Calculated properties

Formula & Space group & System & Functional & Remark & Result & experimental value \\
\hline
HfSn3S7Se & P3m1 & - & PET-MAD-S 1.6+D3(BJ) (machine-learned potential) & - & C44 8.46 GPa; ν$_H$ 0.258 & - \\
cubic EuTiO$_3$ & Pm$\bar{3}$m, cubic & - & CHGNet 0.3.0 (machine-learned potential) & - & V/N 12.2 Å^3/atom & volume = 11.91 Å³/atom (diffraction) \\
rhombohedral Hf$_3$Zr$_2$CN$_4$ & R3m, rhombohedral & +1% biaxial strain parallel to (10$\bar{1}$0) & GGA-PBEsol & - & V/N 11.9 Å^3/atom & - \\
rhombohedral LaY & R$\bar{3}$m, rhombohedral & - & GGA-PBE & doubtful & near-Fermi-level density of states (DOS, window half-width ≈ 0.2 eV) 1.292 states/eV per atom & - \\
AlCu & P4/mmm & -2% biaxial strain in the (110) plane & GGA-PBE & - & lattice parameter along the a axis 2.849 Å; c lattice constant 3.222 Å; ρ$_{calc}$ 5.750 g cm⁻³; mean NN distance 2.555 Å; shortest Cu–neighbor distance in the first coordination shell 2.555 Å; longest Cu–neighbour distance in the first coordination sphere 2.849 Å & unstrained AlCu (η, C2/m): density = 5.31 g/cm³ \\
SnPtS$_4$ & - & sheet, uniaxially strained by +3% along a shortest lattice vector & r2SCAN meta-GGA & - & in-plane transverse strain -0.612 % & - \\
TaWMo2Se8 & Pmm2 & +2.25% shear strain between [100] and [001] & GFN1-xTB (tight binding) & - & near-Fermi-level density of states (DOS, window half-width ≈ 0.4 eV) 0.304 states/eV per atom; E$_{strain}$ 1.796 meV/atom; shear stress τ 1.344 GPa & - \\
wurtzite SiC & - & +1% biaxial strain parallel to (0001), zero out-of-plane strain & GGA-PBE & without LO-TO splitting & top zone-centre optical mode 804 1/cm & unstrained SiC (3-layer polytype, F-43m): highest zone-centre phonon = 795 cm⁻¹ (Raman) \\